crystal & space group & case & functional & remark & result & experimental value \\
\hline
rhombohedral Cu₃TeS₃Cl & R3m, rhombohedral & - & DFT-r2SCAN & - & computed max. energy gap near E_F 1.035 eV; computed E_LUMO − E_HOMO 1.035 eV & - \\
tetragonal thallium monoiodide & I4/mmm, tetragonal & neutral interstitial iodine, (001)-oriented, in-plane biaxial strain of +1%, supercell size 32 atoms & PBE0 & doubtful: the k-mesh, or the interpolation on it, may be too coarse & computed max. energy gap near E_F 2.542 eV; computed E_LUMO − E_HOMO 0.824 eV; total magnetic moment per cell 1 μB; highest spin magnetic moment among all atomic sites 0.259 μB & undoped TlI (Cmcm): band gap 2.8 eV \\
cubic trigermanium tetranitride & I4̄3d, cubic & - & DFT-HSE06 & - & computed max. energy gap near E_F 3.273 eV; computed E_LUMO − E_HOMO 3.273 eV & - \\
trigonal Na₂PtC₂ & P3̄m1, trigonal & neutral platinum vacancy, periodic cell with 30 atoms & LAK & - & computed max. energy gap near E_F 0.742 eV; computed E_LUMO − E_HOMO 0.742 eV & - \\
trigonal Ga₄Se₃S & P3m1, trigonal & - & HSEsol & - & computed max. energy gap near E_F 1.729 eV; computed E_LUMO − E_HOMO 1.729 eV & - \\
KYS2 & R-3m & - & DFT-PBEsol & - & computed max. energy gap near E_F 2.230 eV; computed E_LUMO − E_HOMO 2.230 eV & KYS2 (R-3m): optical gap 4.01 eV (at room temperature, from photoluminescence excitation spectra, on an Eu-doped single crystal) \\
tetragonal MgCdHgZnTe₄ & I4̄, tetragonal & neutral cadmium antisite on the magnesium site, periodic cell with 32 atoms & DFT-HSE06 & - & computed max. energy gap near E_F 1.635 eV; computed E_LUMO − E_HOMO 1.635 eV & - \\
monoclinic niobium oxydiiodide & C2, monoclinic & tantalum substitutional on niobium, Ta doping level: 25% & PBE+D3(BJ) & - & computed max. energy gap near E_F 0.723 eV; computed E_LUMO − E_HOMO 0.723 eV & NbOI2 (C2): optical gap 1.74 eV (nanostructure, 100 nm, optical absorption) \\
K6Cl5Br & P2/m & - & HSE06@PBE & - & computed max. energy gap near E_F 5.815 eV; computed E_LUMO − E_HOMO 5.815 eV & - \\
orthorhombic Zr₂GeSiO₈ & Cmm2, orthorhombic & neutral oxygen vacancy (site 4 of 4), periodic cell with 24 atoms & PBE+rVV10L & - & computed max. energy gap near E_F 2.502 eV; computed E_LUMO − E_HOMO 2.502 eV & - \\
W2S3Se & R3m & - & HSE03 & - & computed max. energy gap near E_F 1.188 eV; computed E_LUMO − E_HOMO 1.188 eV & - \\
Ruddlesden–Popper Sr3Ti2O7 & I4/mmm & La substituting for Sr (12-fold site), 1 in 12 & DFT-HSE06 & - & computed max. energy gap near E_F 3.448 eV; computed E_LUMO − E_HOMO 0.000 eV & undoped Sr3Ti2O7 (layered perovskite, I4/mmm): band gap 3.2 eV \\
orthorhombic CsCNS & Pnma, orthorhombic & boron substitutional on carbon, B doping level: 25% & DFT-PBE & - & computed max. energy gap near E_F 3.692 eV; computed E_LUMO − E_HOMO 0.021 eV & - \\
monoclinic yttrium orthotantalate & P2₁, monoclinic & lanthanum substitutional on yttrium, substituted fraction x = 1/4 & HSE03 & - & computed max. energy gap near E_F 4.168 eV; computed E_LUMO − E_HOMO 4.168 eV & undoped YTaO4 (phase not stated): optical gap 5.0 eV (luminescence excitation spectrum) \\
monoclinic Al₈Se₇S & Cm, monoclinic & neutral selenium vacancy (site 3 of 7), periodic cell with 32 atoms & DFT-HSE06 & - & computed max. energy gap near E_F 1.177 eV; computed E_LUMO − E_HOMO 1.177 eV & - \\
Al₂InGaSe₄ & - & sheet & DFT-PBEsol & - & computed max. energy gap near E_F 1.943 eV; computed E_LUMO − E_HOMO 1.943 eV & - \\
trigonal CdZnS₂ & P3m1, trigonal & - & PW91 & - & computed max. energy gap near E_F 1.499 eV; computed E_LUMO − E_HOMO 1.499 eV & - \\
zinc blende ZnS & F4̄3m, cubic & neutral hydrogen at an interstitial site, periodic cell with 32 atoms & DFT-PBE & - & computed max. energy gap near E_F 1.702 eV; computed E_LUMO − E_HOMO 0.000 eV & undoped ZnS (β, F-43m): band gap 3.66 eV \\
monoclinic silver diphosphide & P2₁/c, monoclinic & neutral lithium at an interstitial site, periodic cell with 24 atoms & DFT-PBE & - & computed max. energy gap near E_F 0.616 eV; computed E_LUMO − E_HOMO 0.000 eV & - \\
orthorhombic MgGa₂GeN₄ & Pmm2, orthorhombic & indium substitutional on germanium, +2% biaxial strain in the (001) plane (indexed on the ordered cell), 1 in 4 & DFT-PBEsol & - & computed max. energy gap near E_F 1.248 eV; computed E_LUMO − E_HOMO 0.000 eV & - \\
monoclinic In₇P₅As₂ & Cm, monoclinic & neutral arsenic antisite on the indium site (site 4 of 4), periodic cell with 28 atoms & PBE0@PBE & - & computed max. energy gap near E_F 0.970 eV; computed E_LUMO − E_HOMO 0.970 eV & - \\
rhombohedral YSc₂InN₄ & R3m, rhombohedral & neutral nitrogen vacancy (next to 3 In and 3 Y), periodic cell with 32 atoms & DFT-PBE & - & computed max. energy gap near E_F 0.410 eV; computed E_LUMO − E_HOMO 0.000 eV & - \\
monoclinic Pb₂Sn₄S₃Se₃ & Pm, monoclinic & neutral lead vacancy (next to 5 S and 1 Se), periodic cell with 24 atoms & revTPSS & doubtful & computed max. energy gap near E_F 0.231 eV & - \\
trigonal Cs₂CoNiCl₆ & P3̄m1, trigonal & - & DFT-HSE06 & - & computed max. energy gap near E_F 4.170 eV; computed E_LUMO − E_HOMO 4.170 eV; highest spin magnetic moment among all atomic sites 2.678 μB & - \\
hexagonal zinc telluride & P6₃mc, hexagonal & - & DFT-PBE & - & computed max. energy gap near E_F 1.123 eV; computed E_LUMO − E_HOMO 1.123 eV & ZnTe (P63mc): band gap 2.3 eV (nanostructure, micro-photoluminescence of single nanowires at room temperature) \\
orthorhombic SiSe2 & Ibam & neutral Se vacancy, under +1.5% of biaxial strain in the (100) plane, 36-atom cell & DFT (LDA) & - & computed max. energy gap near E_F 1.537 eV; computed E_LUMO − E_HOMO 1.537 eV & undoped SiSe2 (phase not stated): band gap 2.4 eV \\
monoclinic Cu₄InGa₃O₈ & C2/m, monoclinic & neutral copper antisite on the gallium site (site 1 of 2), periodic cell with 32 atoms & r2SCAN+D4 & - & computed max. energy gap near E_F 0.646 eV; computed E_LUMO − E_HOMO 0.000 eV & - \\
tetragonal InAlN₂ & I4̄2d, tetragonal & - & TPSS & - & computed max. energy gap near E_F 1.377 eV; computed E_LUMO − E_HOMO 1.377 eV & Al0.5In0.5N (alloy, wurtzite, P63mc): optical gap 2.56 eV (film, sputtered on sapphire, degenerate n-type 10^20-10^21 cm-3, Burstein-Moss shifted) \\
monoclinic YGaAlN₃ & Cm, monoclinic & zinc substitutional on aluminum, substituted fraction x = 1/6 & HSEsol & - & computed max. energy gap near E_F 2.797 eV; computed E_LUMO − E_HOMO 0.431 eV; total magnetic moment per cell 1 μB; highest spin magnetic moment among all atomic sites 0.379 μB & - \\
Cd2HgS2Te & P3m1 & - & DFT-HSE06 & - & computed max. energy gap near E_F 0.254 eV; computed E_LUMO − E_HOMO 0.254 eV & - \\
GaVC2 & R3m & neutral Ga vacancy, 28-atom cell & DFT-PBEsol & doubtful: the moment doesn't fit the electron count, so bands are partly filled on this k-mesh & computed max. energy gap near E_F 0.211 eV; computed E_LUMO − E_HOMO 0.000 eV & - \\
Al4TeSe2S & P3m1 & - & HSE06@PBE & - & computed max. energy gap near E_F 1.204 eV; computed E_LUMO − E_HOMO 1.204 eV & - \\